Computed values

Crystal, Symmetry, System, Theory, Result, experiment
CuAl2PS2, I-4m2, -, TASK, mh* (harmonic average over directions) 0.914 m_0, -
Sc2C, R-3m, -, MACE-MPA-0 (machine-learned potential), V/N 17.4 Å^3/atom, -
Zn2Cd4Te5Se, Cm, -, DFT-PBEsol, formation energy from the elements -0.40 eV/atom, -
PdCu2Ag intermetallic, P4/mmm, -, PET-OMAD-S (machine-learned potential), minimum optical phonon frequency ω_min at the Γ point (imaginary modes negative) 118.9 1/cm, -
V2SiO5, I41/amd, -1.5% uniaxial strain along [001], MACE-MPA-0 (machine-learned potential), "strain energy per atom 1.266 meV per atom; σ (uniaxial, tension positive) -2.316 GPa", -
Sn2PbSiO8, C2/m, on the lattice of Sn2GeSiO8, AM05, computed lowest direct band-gap energy E_dir 1.242 eV, -
beryllium zinc cadmium selenide (BeZn2CdSe4), P-42m, -, DFT-HSE06, computed band gap 2.48 eV, -
zinc-blende BP, F-43m, -2.4% biaxial strain in the (111) plane, evGW0@PBEsol, computed lowest direct band-gap energy E_dir 4.038 eV, "BP (F-43m): smallest direct gap 4.25 eV (film, photo- and electroreflectance)"
Ti3Si, Pm-3n, -, RPA@r2SCAN, formation energy from the elements -0.37 eV/atom, -
sodium indium selenide (NaInSe2), I-42d, on the lattice of NaGaSe2, DFT-PBEsol, static εr 8.8, -
sodium lithium strontium phosphide (Na2Li2SrP2), R-3m, -, PBEsol+D3(BJ), computed band gap 1.04 eV, -
strontium calcium cadmium oxide (Sr4CaCdO6), C2/m, -, DFT-HSE06, computed band gap 4.25 eV, -